Calculated properties

compound & symmetry & case & functional & result \\
\hline
tetragonal magnesium zinc nickel oxide Mg7Zn3Ni5O15 & I4mm & - & HSE06 & theoretical E_g (direct) 3.90 eV; density 5.36 g cm⁻³; energy relative to competing phases 27 meV atom⁻¹ \\
RbDyS2 & R-3m & - & r²SCAN+rVV10 & density 4.83 g cm⁻³; energy relative to competing phases -195 meV atom⁻¹ \\
orthorhombic Cd3(CO3)(SeO3)(OH)2 & Pnma & - & r²SCAN & density 5.19 g cm⁻³; energy relative to competing phases -3 meV atom⁻¹; E_coh 3.98 eV/atom \\
hexagonal FeBe2 intermetallic & P6_3/mmc & - & r²SCAN & theoretical band gap E_g 0.00 eV \\
tetragonal Y4ON3 & P4/mmm & - & r²SCAN & formation energy -2.29 eV/atom \\
orthorhombic cesium gallium telluride CsGa3Te4 & Cmmm & - & r²SCAN+rVV10 & formation energy -0.60 eV/atom \\
monoclinic neodymium phosphide NdP2 & P2_1/c & - & r²SCAN & shear modulus of elasticity 53 GPa; elastic modulus 130 GPa \\
Sc8V7O28(NO4) & I-42m & - & HSE06 & formation energy -2.79 eV/atom \\
triclinic sodium vanadium oxide NaV2O5 & P-1 & - & r²SCAN & formation energy -2.56 eV/atom \\
tetragonal lutetium cobalt boride LuCo2B2 & I4/mmm & - & r²SCAN & density 9.47 g cm⁻³; energy relative to competing phases -25 meV atom⁻¹; E_coh 5.77 eV/atom; density of states at the Fermi level 0.31 per eV per atom \\
tetragonal Mg5PdCd4Si10P20 & I-4 & - & r²SCAN & density 3.15 g cm⁻³; energy relative to competing phases 94 meV atom⁻¹; E_coh 3.61 eV/atom \\
cubic Ti2MnFe intermetallic & Fm-3m & (221) face & r²SCAN & surface energy 2.08 J m⁻² \\
cubic hafnium germanide HfGe53 & F-43m & (110) face & r²SCAN & surface energy 1.11 J m⁻² \\
cubic cesium protactinium oxide CsPaO3 & Pm-3m & - & PBEsol & density 8.02 g cm⁻³; energy relative to competing phases -122 meV atom⁻¹ \\
rhombohedral Ca2Sn3GeP4 & R-3m & - & r²SCAN & formation energy -0.56 eV/atom \\
monoclinic copper indium molybdenum oxide CuInMo2O8 & C2/c & - & r²SCAN & net magnetization 0.00 μB/atom \\
orthorhombic CuSi2BN4 & Pmn2_1 & - & HSE06 & theoretical band gap E_g 4.05 eV \\
monoclinic Ta3W5Mo4 intermetallic & C2/m & dilute Cu solute & PBEsol & dissolution energy of copper 1.68 eV; enthalpy of solution of Cu at saturation 1.68 eV; volume change per Cu solute atom -4.9 Å3; excess of the dissolution enthalpy at saturation over its element-referenced value 0.00 eV \\
monoclinic tin tantalum oxide Sn2Ta2O7 & C2/c & - & r²SCAN+rVV10 & net magnetization 0.00 μB/atom \\
orthorhombic manganese silicide MnSi2 & Cmce & - & r²SCAN & formation energy -0.21 eV/atom \\
triclinic Li8Sr3Ca3Si4N12 & P1 & - & an estimate of Ce³⁺'s light (r²SCAN+U ΔSCF and a learned potential's force constants, scaled to measurement) & estimated photon energy of 5d → 4f emission from trivalent cerium 1.44 eV \\
tetragonal Pt2ZnAl intermetallic & I4/mmm & (112) face & r²SCAN+rVV10 & surface energy 1.56 J m⁻² \\
tetragonal Ni4ZnGa3Pb intermetallic & P4/nmm & - & PBEsol & formation energy -0.29 eV/atom \\
hexagonal Sr2CuSiI & P6_3/mmc & - & HSE06 & theoretical E_g (direct) 0.70 eV \\
tetragonal Zr3Ni intermetallic & I-42m & (001) face & r²SCAN & surface energy 1.72 J m⁻² \\
Sc2O2Te & P21/m & - & G₀W₀@r²SCAN (with r²SCAN's spin-orbit coupling added) & theoretical smallest direct gap from G0W0 with spin-orbit coupling 3.01 eV; lowest direct bandgap relative to the fundamental bandgap (one-shot GW with spin-orbit interaction) 0.67 eV \\
monoclinic Pr4Ru3Rh12Hg9B8 & C2/m & - & r²SCAN, with faces that a learned potential relaxed and DFT didn't & formation energy of a 5 nm nanoparticle from MLIP-relaxed slabs (no DFT relaxation) -0.317 eV/atom \\
tetragonal BeHgSi2As4 & I-4 & - & G₀W₀@r²SCAN (with r²SCAN's spin-orbit coupling added) & lowest direct bandgap relative to the fundamental bandgap (one-shot GW with spin-orbit interaction) 0.25 eV \\
Ca2Ir & Fm-3m & (110) surface & r²SCAN+rVV10 & surface energy 0.90 J m⁻² \\
MgZn3O4 & P63mc & - & r²SCAN & volume per atom 11.8 Å³ per atom \\
orthorhombic vanadium oxide V3O7 & Pbca & - & r²SCAN+U & shear modulus of elasticity 37 GPa; elastic modulus 92 GPa \\
hexagonal thorium cobalt nickel hydride ThCoNiH2 & P6_3/mmc & - & r²SCAN & bulk modulus B_0 127 GPa \\